Computed values

Crystal & Space group & System & Method & Remark & Result & observed \\
\hline
tetragonal Ag2FeGaTe4 & I-4 & - & PBEsol & - & net magnetic moment μ 0.43 Bohr magnetons per atom & - \\
Ge2SeTe & - & nanosheet, uniaxially strained in-plane by +1%, normal to a shortest lattice vector & LDA & - & EA 3.82 eV & - \\
rhombohedral Al2AsSb & R3m & under +2.25% shear between [1-100] and [0001] & PBE & - & softest optical mode frequency at q = 0 (negative if unstable) 59.50 1/cm & - \\
orthorhombic CdIn2Se4 & Aem2 & - & PBE0@PBE & - & computed electronic band gap 2.21 eV & CdIn2Se4 (P-42m): band gap = 1.55 eV (photocurrent spectral response in a photoelectrochemical cell) \\
Pt3SSe5 & - & nanosheet & revTPSS & doubtful & ionization energy 5.69 eV & - \\
trigonal SSeW & P-3m1 & +0.75% [11-20] uniaxial strain & PBE+D3(BJ) & - & volume 18.7 A^3/atom & - \\
monoclinic Ir2NiPtSi4 & Pm & - & PET-OMat-S (machine-learned potential) & - & B_0 193 GPa & - \\
orthorhombic GaInN3Sc & Imm2 & ε_biax = -2.4% in the (001) plane & PBEsol & - & computed electronic band gap 1.04 eV & - \\
orthorhombic HfO6Sr2Ti & Pmm2 & ε_biax = +3% in the (100) plane & PET-OMat-S (machine-learned potential) & - & strain energy 16.72 meV per atom; avg. in-plane stress (+ = tension) 5.984 GPa & - \\
cubic Pb3Sr & Pm-3m & ε_biax = -1% in the (001) plane & r²SCAN & - & crystallographic density D_x 9.456 g/cm3; mean distance to the closest neighbouring atom 3.506 angstrom; minimum first-shell distance around Pb 3.506 angstrom; first-shell Pb bond distance (max.) 3.544 angstrom; (001) out-of-plane strain 1.130 % & - \\
smithsonite (ZnCO3) & R-3c & +2.25% biaxial strain in the (0001) plane & MACE-MPA-0 (machine-learned potential) & - & strain energy 7.669 meV per atom; avg. in-plane stress (+ = tension) 5.422 GPa & - \\
monoclinic Cd3MgO7Zn3 & Cm & -1.6% [001] uniaxial strain & PBE & - & first-shell Zn bond distance (max.) 2.028 angstrom; average strain perpendicular to the loading direction 0.503 % & - \\
tetragonal SSn5Te4 & I4/mmm & - & PET-OMat-S (machine-learned potential) & - & Voigt–Reuss–Hill shear modulus 21.44 GPa; Young's modulus (Voigt–Reuss–Hill average) 53.74 GPa; single-crystal elastic constant C11 62.51 GPa; single-crystal elastic constant C12 43.23 GPa; single-crystal elastic constant C13 4.05 GPa; single-crystal elastic constant C33 98.99 GPa & - \\
tetragonal BaO6PbZr2 & P4/mmm & -3% [110] uniaxial strain & PBEsol & doubtful & m_h* (harmonic average over directions) 1.458 m₀ & - \\
hexagonal Al3P8V3 & P-6 & - & PBEsol & - & heat of formation -0.07 eV atom⁻¹ & - \\
Mg2SnSiO6 & R3 & - & PBEsol & doubtful: it includes the strain energy of another functional's geometry & heat of formation -2.37 eV atom⁻¹ & - \\
diamond-cubic Ge & Fd-3m & - & LDA & without LO-TO splitting & maximum zone-center phonon frequency (no LO-TO splitting) 290 1/cm & highest zone-centre phonon = 300.7 cm⁻¹ (diamond, single crystal, 298 K, Raman scattering) \\
hexagonal MoN2Ti & P-6m2 & fixed HfMoN2 cell & PBEsol & - & electronic density of states near the Fermi level (within about 0.2 eV) 0.500 states/eV per atom; mean Fermi speed 3.953 10⁵ m/s & - \\
orthorhombic HfO8Ti3 & C222 & uniaxial ε_[010] = +2.4%, ε_⊥ = 0 & GFN1-xTB (tight binding) & doubtful & electron effective mass m* 1.26 m₀ & - \\
cubic Li2O & Fm-3m & - & PBEsol & - & volume 8.0 A^3/atom & volume = 8.18 Å³/atom (diffraction) \\
CuAl & Pm-3m & on the lattice of NiAl & PBEsol & - & mean distance to the closest neighbouring atom 2.480 angstrom; average of the 8 shortest interatomic distances from the Cu site 2.480 angstrom & - \\
orthorhombic Al3B5P8 & Pmm2 & - & r²SCAN & - & computed electronic band gap 0.93 eV & - \\
trigonal GeO4Zn3 & P3m1 & - & MACE-MPA-0 (machine-learned potential) & - & heat of formation -1.37 eV atom⁻¹ & - \\
WAs2O7 & P21/c & +0.8% biaxial strain in the (010) plane & PBE & - & computed electronic band gap 2.67 eV & - \\
tetragonal GeSi14Sn & P-42m & -4.5% [100] uniaxial strain & PBEsol & - & strain energy 13.84 meV per atom; uniaxial stress (tension positive) -4.375 GPa & - \\
gamma′-CFe4 & - & ε_biax = +3% in the (001) plane & LDA & - & net magnetic moment μ 1.63 Bohr magnetons per atom & - \\
TiF3 & Pm-3m & - & PW91 & - & electronic density of states near the Fermi level (within about 0.4 eV) 0.537 states/eV per atom; spin polarisation near the Fermi level 89.09 %; largest local magnetic moment (spin contribution) 0.939 μB & - \\
Hf2GeSiO8 & I-4 & +3% biaxial strain in the (110) plane & HSE06@PBE & - & computed E_g^dir 6.128 eV & - \\
CuAl2-type Ta2Ni & I4/mcm & - & PBEsol & - & ρ × λ parallel to the c axis 8.127 10⁻¹⁶ Ω m² & - \\
Na2TaNbO6 & Pmm2 & at 12 GPa & WC & - & computed E_g^dir 2.233 eV & - \\
monoclinic AsGa2In2P3 & Pm & - & PBE & doubtful: it includes the strain energy of another functional's geometry & heat of formation -0.27 eV atom⁻¹ & - \\
orthorhombic Al7Co4Ir & Pmmm & ε_biax = -0.5% in the (001) plane & PBE & - & volume 14.8 A^3/atom & - \\